## triclinic CuWO₄, at 1.5 GPa
DFT-r2SCAN results
lattice parameter a: 4.652 Å
b: 4.887 Å
c-axis length: 5.831 Å
calculated density: 7.866 g cm⁻³
mean distance to the closest neighbouring atom: 1.853 Å
shortest bond length from O to its first coordination sphere: 1.787 Å
measured: CuWO4 (P-1): a = 4.71, b = 5.845, c = 4.888 Å (on the paper's own axes); CuWO4 (P-1) at ambient pressure: density = 7.5 g/cm³ (298 K)

## CoPtFe₆ (space group P6̄m2)
DFT-r2SCAN results
remark: not the ground state
lattice parameter a: 5.121 Å
c-axis length: 4.424 Å
calculated density: 9.735 g cm⁻³
mean distance to the closest neighbouring atom: 2.537 Å

## NaBaAgSnS₄ (space group I4̄)
DFT-PBEsol results
lattice parameter a: 7.060 Å
c-axis length: 7.993 Å
calculated density: 4.295 g cm⁻³
mean distance to the closest neighbouring atom: 2.572 Å

## Ge₂Si₁₁C (space group Imm2), at 12 GPa
DFT-r2SCAN results
lattice parameter a: 3.634 Å
b: 3.637 Å
c-axis length: 36.17 Å
calculated density: 3.238 g cm⁻³
mean distance to the closest neighbouring atom: 2.213 Å
shortest bond length from Ge to its first coordination sphere: 2.280 Å

## T′-phase La₂CuO₄
DFT-PBEsol results
lattice parameter a: 3.959 Å
c-axis length: 12.51 Å
calculated density: 6.863 g cm⁻³
mean distance to the closest neighbouring atom: 2.193 Å
measured: a = 3.814, c = 13.15 Å (tetragonal, tetragonal approximation of orthorhombic structure); La2CuO4 (Cmce): density = 7.03 g/cm³ (single crystal, annealed in N2)

## Sn₂S₃Se (space group C2/m)
r2SCAN+D3(BJ) results
lattice parameter a: 16.14 Å
b: 3.704 Å
c-axis length: 12.43 Å
calculated density: 4.728 g cm⁻³
mean distance to the closest neighbouring atom: 2.581 Å
lattice angle β of the conventional cell: 128.7 degrees

## B20 RuGe
DFT-r2SCAN results
lattice parameter a: 4.857 Å
calculated density: 10.07 g cm⁻³
mean distance to the closest neighbouring atom: 2.451 Å
closest interatomic contact involving ruthenium: 2.451 Å
measured: a = 4.846 Å (FeSi type, x-ray diffraction)

## beta-TaNO (space group P21/c), at 20 GPa
DFT-HSE06 results
lattice parameter a: 4.842 Å
b: 4.962 Å
c-axis length: 5.053 Å
calculated density: 11.70 g cm⁻³
mean distance to the closest neighbouring atom: 1.991 Å
shortest bond length from Ta to its first coordination sphere: 1.980 Å
measured: TaNO (baddeleyite (monoclinic), P21/c): a = 4.967, b = 5.035, c = 5.183 Å (300 K, powder XRD, on the paper's own axes)

## Hg₄ZnSe₄Te (space group Imm2), -1% biaxial strain in the (001) plane
DFT-r2SCAN results
lattice parameter a: 4.302 Å
b: 4.327 Å
c-axis length: 31.37 Å
calculated density: 7.458 g cm⁻³
mean distance to the closest neighbouring atom: 2.638 Å
shortest bond length from Hg to its first coordination sphere: 2.674 Å

## C23H11F5Te2S2 (space group P-1)
rVV10 results
remark: doubtful
lattice parameter a: 8.499 Å

## LaYAl₂O₆ (space group Imm2), +1.6% uniaxial strain along [100]
DFT-r2SCAN results
lattice parameter a: 5.381 Å
b: 7.444 Å
c-axis length: 5.309 Å
calculated density: 5.899 g cm⁻³
mean distance to the closest neighbouring atom: 1.985 Å
shortest bond length from Al to its first coordination sphere: 1.884 Å

## C₁₂H₈N₂Te₄ (space group P1̄), -1% biaxial strain in the (001) plane
r2SCAN+D3(BJ) results
lattice parameter a: 3.426 Å
b: 9.270 Å
c-axis length: 10.70 Å
calculated density: 3.448 g cm⁻³
mean distance to the closest neighbouring atom: 1.345 Å
shortest bond length from Te to its first coordination sphere: 1.708 Å

## Pt₂AgNiSi₄ (space group Pm), +1.5% biaxial strain in the (001) plane
DFT-r2SCAN results
lattice parameter a: 5.595 Å
b: 3.604 Å
c-axis length: 5.940 Å
calculated density: 9.277 g cm⁻³
mean distance to the closest neighbouring atom: 2.388 Å
shortest bond length from Ni to its first coordination sphere: 2.357 Å

## FeCo₆Ga₃ (space group P2₁/m), -3% uniaxial strain along [100]
DFT-PBEsol results
lattice parameter a: 6.712 Å
b: 4.050 Å
c-axis length: 8.564 Å
calculated density: 9.243 g cm⁻³
mean distance to the closest neighbouring atom: 2.391 Å
shortest bond length from Ga to its first coordination sphere: 2.365 Å

## CsLuCl₂Br₂ (space group R3m), at 0.5 GPa
DFT-r2SCAN results
lattice parameter a: 5.052 Å
c-axis length: 26.90 Å
calculated density: 4.512 g cm⁻³
mean distance to the closest neighbouring atom: 2.859 Å
shortest bond length from Lu to its first coordination sphere: 2.560 Å
longest center-to-vertex distance in the Lu coordination polyhedron: 2.967 Å

## M-Nb₂O₅
DFT-r2SCAN results
lattice parameter a: 20.46 Å
c-axis length: 3.802 Å
calculated density: 4.438 g cm⁻³
mean distance to the closest neighbouring atom: 1.858 Å
measured: a = 20.44, c = 3.832 Å (M, X-ray powder diffraction), density = 4.4 g/cm³ (M, X-ray density)

## Ga₃In₃P₂Sb₄ (space group Cm), -1.5% biaxial strain in the (001) plane
DFT-PBEsol results
lattice parameter a: 7.305 Å
b: 12.75 Å
c-axis length: 7.532 Å
calculated density: 5.503 g cm⁻³
mean distance to the closest neighbouring atom: 2.517 Å
shortest bond length from P to its first coordination sphere: 2.411 Å

## RaSr2Cd6As6 (space group P-31m)
DFT-r2SCAN results
lattice parameter a: 7.827 Å
c-axis length: 7.629 Å
calculated density: 6.257 g cm⁻³
mean distance to the closest neighbouring atom: 2.819 Å

## EuSn2Si2 (space group P42mc)
PBE+U results
lattice parameter a: 7.164 Å
c-axis length: 10.85 Å

## PtCo2Ni2Si10 (space group R3m), at 3 GPa
DFT-r2SCAN results
lattice parameter a: 3.792 Å
c-axis length: 47.34 Å
calculated density: 6.009 g cm⁻³
mean distance to the closest neighbouring atom: 2.281 Å
⟨dNN⟩ (Pt site, 8-fold coordination): 2.458 Å

## CsRbAg₆Te₄ (space group C2/m), -1.6% uniaxial strain along [001]
DFT-HSE06 results
lattice parameter a: 18.14 Å
b: 6.189 Å
c-axis length: 10.49 Å
calculated density: 4.793 g cm⁻³
mean distance to the closest neighbouring atom: 2.872 Å
shortest bond length from Ag to its first coordination sphere: 2.668 Å

## MoReSe₄ (space group P6̄m2)
rev-vdW-DF2 results
lattice parameter a: 3.304 Å
c-axis length: 12.86 Å
calculated density: 8.169 g cm⁻³
mean distance to the closest neighbouring atom: 2.537 Å

## Ta3NbW2Ru2 (space group Pmm2)
DFT-r2SCAN results
lattice parameter a: 3.191 Å
b: 6.383 Å
c-axis length: 6.395 Å
calculated density: 15.37 g cm⁻³
mean distance to the closest neighbouring atom: 2.760 Å

## CaLa2Zn6 (space group P6/mmm)
DFT-r2SCAN results
lattice parameter a: 7.839 Å
c-axis length: 3.798 Å
calculated density: 5.834 g cm⁻³
mean distance to the closest neighbouring atom: 2.792 Å
shortest bond length from Ca to its first coordination sphere: 3.198 Å
longest center-to-vertex distance in the Ca coordination polyhedron: 3.198 Å

## W₂VS₄Se₂ (space group P3m1), spins ferromagnetic
rev-vdW-DF2 results
lattice parameter a: 3.207 Å
c-axis length: 19.32 Å
calculated density: 6.802 g cm⁻³
mean distance to the closest neighbouring atom: 2.438 Å

## Pb₅SnZnSe₇ (space group R3m), at 3 GPa
DFT-r2SCAN results
lattice parameter a: 4.193 Å
c-axis length: 72.23 Å
calculated density: 8.032 g cm⁻³
mean distance to the closest neighbouring atom: 2.947 Å
shortest bond length from Se to its first coordination sphere: 2.738 Å
longest center-to-vertex distance in the Se coordination polyhedron: 3.049 Å

## Ta₄FeP (space group P4/mcc), -1.2% biaxial strain in the (001) plane
DFT-r2SCAN results
lattice parameter a: 6.003 Å
c-axis length: 5.128 Å
calculated density: 14.57 g cm⁻³
mean distance to the closest neighbouring atom: 2.544 Å
shortest bond length from Ta to its first coordination sphere: 2.540 Å
longest center-to-vertex distance in the Ta coordination polyhedron: 3.279 Å
measured: unstrained Ta4FeP (Nb4CoSi type, P4/mcc): a = 6.101, c = 5.006 Å (X-ray diffraction), density = 14.45 g/cm³ (X-ray density, X-ray diffraction)

## Pb₂CdSnTe₄ (space group Cmmm)
DFT-r2SCAN results
lattice parameter a: 9.020 Å
b: 12.78 Å
c-axis length: 4.530 Å
calculated density: 7.355 g cm⁻³
mean distance to the closest neighbouring atom: 3.165 Å

## Ba₂SrZr₂PbO₉ (space group P3̄m1)
DFT-HSE06 results
lattice parameter a: 5.931 Å
c-axis length: 7.281 Å
calculated density: 6.707 g cm⁻³
mean distance to the closest neighbouring atom: 2.257 Å

## LiICl₂ (space group P6₃/mmc), at 0.5 GPa
DFT-HSE06 results
lattice parameter a: 4.037 Å
c-axis length: 15.19 Å
calculated density: 3.170 g cm⁻³
mean distance to the closest neighbouring atom: 2.571 Å
shortest bond length from Li to its first coordination sphere: 2.646 Å
longest center-to-vertex distance in the Li coordination polyhedron: 2.646 Å

## orthorhombic CsPbBr₃, -1.6% uniaxial strain along [010]
DFT-r2SCAN results
lattice parameter a: 9.938 Å
b: 4.536 Å
c-axis length: 16.99 Å
calculated density: 5.028 g cm⁻³
mean distance to the closest neighbouring atom: 3.112 Å
shortest bond length from Br to its first coordination sphere: 2.869 Å
measured: CsPbBr3 (perovskite, Pnma): a = 5.874 Å (on the paper's own axes); unstrained CsPbBr3 (orthorhombic, Pnma): density = 4.87 g/cm³ (300 K)

## Ni2In-type MnFeGe (space group P63/mmc), +3% uniaxial strain along [1-100]
DFT-r2SCAN results
lattice parameter a: 4.250 Å
c-axis length: 5.206 Å
calculated density: 7.720 g cm⁻³
mean distance to the closest neighbouring atom: 2.443 Å
longest center-to-vertex distance in the Mn coordination polyhedron: 2.967 Å
⟨ε⊥⟩: -2.174 %
measured: unstrained MnFeGe (Ni2In type, P63/mmc): a = 4.104, c = 5.224 Å